DFT results

Q: What does vdW-DF3-opt2 give for hP12-WB2 (space group P63/mmc)?
A: The second-order elastic constant C<sub>33</sub> is 686 GPa, the second-order elastic constant C<sub>44</sub> is 223 GPa and the second-order elastic constant C<sub>66</sub> is 225 GPa.

Task: estimate the OFR2 result for A15 Nb3Al (space group Pm-3n).
Answer: local spin moment on Nb 0.00 Bohr magnetons

Q: What does B3LYP give for In<sub>2</sub>O<sub>4</sub>Sr (space group Pnma)?
A: The computed minimum direct band gap is 3.67 eV.
Experiment gives In2O4Sr (Pnma) a band gap of 3.6 eV (tunnel structure).

Q: What does r²SCAN give for corundum-type Mg<sub>4</sub>O<sub>9</sub>Ta<sub>2</sub> (remark: the highest of several in any direction)?
A: The wavenumber of the LO mode at the zone centre is 809 cm⁻¹.

Task: estimate the optB86b-vdW result for Ba<sub>2</sub>Cu<sub>4</sub>O<sub>8</sub>Y (space group Cmmm).
Answer: bulk elastic modulus 117 GPa
Experimentally, it has a bulk modulus of 112 GPa (124, 301 K, high-pressure x-ray diffraction).

Task: estimate the HSE result for Bi<sub>2</sub>Cl<sub>3</sub>Cs<sub>3</sub>I<sub>6</sub> (space group P-3m1).
Answer: cell length a 8.381 Å and c-axis lattice parameter 10.217 Å
In the lab, it shows a = 8.244, c = 10.034 Å (trigonal layered <111> halide perovskite, 300 K, synchrotron powder XRD refinement).

Q: What does B3LYP give for eulytite (Bi<sub>4</sub>O<sub>12</sub>Si<sub>3</sub>)?
A: The second-order elastic constant C<sub>33</sub> is 119 GPa, the second-order elastic constant C<sub>44</sub> is 49.8 GPa and the second-order elastic constant C<sub>66</sub> is 49.8 GPa.

Task: estimate the HSE06+D3 result for Ba2TbNbO6 (space group I4/m).
Answer: formation energy per atom -3.30 eV/atom

Q: What does B3LYP give for BBi<sub>3</sub>O<sub>9</sub>Te (space group P6<sub>3</sub>)?
A: The V/N is 14.8 A^3/atom.
Measurements on it find a volume of 13.97 Å³/atom (293 K, diffraction).

Q: What does vdW-DF-cx give for B1 IK?
A: The longitudinal sound speed c<sub>l</sub> is 2.50 km/s, the shear wave velocity is 1.41 km/s and the Debye temperature T<sub>D</sub> is 125 K.
As measured, it has a longitudinal speed of sound of 2.62 km/s (at 298 K), a transverse speed of sound of 1.375 km/s (rock salt, single crystal, 300 K, Hill average of single-crystal constants, ultrasonic pulse) and a Debye temperature of 125.4 K (NaCl structure, from elastic constants).

Q: What does vdW-DF2 give for NaO<sub>3</sub>Os (space group Pnma)?
A: The cell length a is 5.503 Å, the lattice constant b is 7.737 Å and the c-axis lattice parameter is 5.429 Å.
Experimentally, NaO3Os (Pnma) has a = 5.383, b = 7.576, c = 5.324 Å (powder, X-ray diffraction at ambient conditions, on the paper's own axes).

Q: What does optB88-vdW give for S<sub>3</sub>Zr (space group P2<sub>1</sub>/m)?
A: The formation energy per atom is -1.35 eV/atom.
In experiments on it, the formation enthalpy is -619.8 kJ/mol, or -1.606 eV/atom (powder, assessed value from Chemical Thermodynamics of Zirconium).

Task: estimate the r2SCAN+rVV10 result for baddeleyite (O<sub>2</sub>Zr).
Answer: cell length a 5.128 Å, lattice constant b 5.233 Å, c-axis lattice parameter 5.290 Å and crystallographic angle β 99.14 degrees
In the lab, O2Zr (P21/c) shows a = 5.147, b = 5.204, c = 5.313 Å (X-ray powder diffraction, on the paper's own axes).

Q: What does SCAN give for Ba<sub>2</sub>HgS<sub>5</sub> (space group Pnma)?
A: The formation energy per atom is -1.36 eV/atom.

Q: What does HSE06+D3 give for rock-salt RbH (space group Fm-3m)?
A: The cell length a is 5.843 Å.
Experimentally, it has a = 6.049 Å (B1).

Task: estimate the HSEsol result for monoclinic GeP.
Answer: computed bandgap energy 1.22 eV
Experimentally, GeP (C2/m) has a band gap of 0.9 eV.

Q: What does BEEF-vdW give for CdCsGdSe<sub>3</sub> (space group Cmcm)?
A: The cell length a is 4.382 Å, the lattice constant b is 16.402 Å and the c-axis lattice parameter is 11.390 Å.
Measurements on CdCsGdSe3 (Cmcm) find a = 4.278, b = 15.832, c = 11.155 Å (153 K, diffraction, on the paper's own axes).

Task: estimate the GGA-PBEsol result for Na2MnGe2Se6 (space group I4/mcm) (remark: in its own antiferromagnetic order).
Answer: net spin moment 0.00 μB per atom

Task: estimate the AM05 result for B2 OsTi (space group Pm-3m).
Answer: formation energy per atom -0.68 eV/atom

Task: estimate the B3LYP result for alpha-BeH<sub>2</sub>.
Answer: second-order elastic constant C<sub>33</sub> 87.5 GPa, second-order elastic constant C<sub>44</sub> 32.8 GPa and second-order elastic constant C<sub>66</sub> 20.2 GPa

Task: estimate the BEEF-vdW result for tetragonal AuCsI<sub>3</sub> perovskite.
Answer: cell length a 8.609 Å and c-axis lattice parameter 12.596 Å
As measured, AuCsI3 (I4/mmm) has a = 8.285, c = 12.085 Å (tetragonal distorted perovskite, single crystal, 298 K, single-crystal X-ray diffraction).

Q: What does GGA-PBEsol give for ZrSnS3 (space group Pnma) (remark: the highest of several in any direction)?
A: The wavenumber of the LO mode at the zone centre is 332 cm⁻¹.

Task: estimate the revTPSS result for spinel CdCr<sub>2</sub>Se<sub>4</sub>.
Answer: local spin moment on Cr 2.84 Bohr magnetons

Q: What does r2SCAN+rVV10, corrected for spin-orbit coupling give for B<sub>2</sub>HfO<sub>5</sub> (space group P2<sub>1</sub>/c)?
A: The formation energy per atom is -3.10 eV/atom.

Task: estimate the vdW-DF3-opt2 result for fcc Ca (space group Fm-3m).
Answer: bulk elastic modulus 17 GPa
In the lab, it shows a bulk modulus of 17.2 GPa.

Task: estimate the rev-vdW-DF2 result for EuSe<sub>2</sub> (space group I4/mcm).
Answer: local spin moment on Eu 6.69 Bohr magnetons

Task: estimate the LDA result for α-Fe<sub>2</sub>O<sub>3</sub>.
Answer: second-order elastic constant C<sub>33</sub> 424 GPa, second-order elastic constant C<sub>44</sub> 172 GPa and second-order elastic constant C<sub>66</sub> 121 GPa
In the lab, Fe2O3 (R-3c) shows a C33 of 299.2 GPa (single crystal, 298 K, ultrasonic), a C44 of 85 GPa (α, 300 K) and a C66 of 93.5 GPa (hematite, single crystal).

Task: estimate the r2SCAN+D4 result for tetragonal CsO<sub>2</sub>.
Answer: formation energy per atom -0.97 eV/atom
As measured, CsO2 (I4/mmm) has a formation enthalpy of -295 kJ/mol (CaC2 type).

Task: estimate the r²SCAN result for B<sub>8</sub>Ce<sub>15</sub>N<sub>25</sub> (space group R-3c).
Answer: crystal cohesive energy 6.37 eV/atom

Q: What does rVV10 give for Ba<sub>3</sub>ClInS<sub>4</sub> (space group I4/mcm)?
A: The V/N is 28.6 A^3/atom.
As measured, it has a volume of 27.93 Å³/atom (296 K, diffraction).

Task: estimate the r2SCANh result for Ag2CrO4 (space group Pnma).
Answer: V/N 13.8 A^3/atom
In experiments on it, the volume is 13.99 Å³/atom (diffraction).

Q: What does rev-vdW-DF2 give for TlInP2Se6 (space group P-1)?
A: The cell length a is 6.502 Å, the lattice constant b is 7.553 Å, the c-axis lattice parameter is 12.223 Å, the α is 100.14 degrees, the crystallographic angle β is 93.73 degrees and the unit cell angle ∠(a, b) is 114.17 degrees.